{"formula": "orthorhombic CoGa2O6", "sg": "Pnnm, No. 58", "xc": "PET-OMat-S (machine-learned potential)", "frequency of the lowest Γ-point optical mode (negative values denote imaginary frequencies) [1/cm]": 49.09}
{"formula": "BeHg3S4", "sg": "P-43m", "xc": "DFT (PBEsol)", "electron effective mass [m0]": 0.09}
{"formula": "orthorhombic C2Cl4N3P", "sg": "Cmcm, No. 63", "xc": "PET-MAD-S 1.6+D3(BJ) (machine-learned potential)", "cell volume per atom [Å3/atom]": 19.3}
{"formula": "CaAu4In2Sn", "sg": "R-3m", "xc": "optB88-vdW", "average DOS within approximately ±0.2 eV of the Fermi level [states/eV per atom]": 0.353}
{"formula": "tetragonal CeCoSb2", "sg": "P4/nmm, No. 129", "case": "-0.8% (110) biaxial strain", "xc": "DFT (PBEsol)", "average DOS within approximately ±0.2 eV of the Fermi level [states/eV per atom]": 0.957, "spin polarization near E_F [%]": -5.26, "maximum atom-resolved spin moment [μ_B]": 0.990, "strain energy [meV per atom]": 1.672, "average of the two in-plane principal stresses (tension taken as positive) [GPa]": -1.484}
{"formula": "monoclinic NaIBr", "sg": "Cm, No. 8", "xc": "HSE06 hybrid DFT", "remark": "doubtful", "electron effective mass [m0]": 0.33}
{"formula": "rhombohedral Hf2Se3", "sg": "R-3, No. 148", "xc": "MS-B86bl", "remark": "doubtful: it includes the strain energy of another functional's geometry", "E_f [eV/atom]": -1.21}
{"formula": "tetragonal UFe2P2", "sg": "P4/nmm, No. 129", "xc": "r2SCAN meta-GGA", "remark": "doubtful: the cell isn't fully relaxed", "cell volume per atom [Å3/atom]": 14.1}
{"formula": "tetragonal HfTaMo2Ge2", "sg": "P4mm, No. 99", "xc": "HSE06 hybrid DFT", "average DOS within approximately ±0.2 eV of the Fermi level [states/eV per atom]": 0.537}
{"formula": "monoclinic NiGe2F6", "sg": "C2/m, No. 12", "xc": "rev-vdW-DF2", "E_f [eV/atom]": -2.02}
{"formula": "monoclinic La3B2C2N2", "sg": "C2/m, No. 12", "xc": "r2SCAN meta-GGA", "E_f [eV/atom]": -0.98}
{"formula": "rutile VO2", "sg": "P42/mnm, No. 136", "case": "↑↑ spin arrangement", "xc": "DFT (PBEsol)", "cell volume per atom [Å3/atom]": 9.6, "expt.": "VO2 (P42/mnm): volume 9.77 Å³/atom (diffraction)"}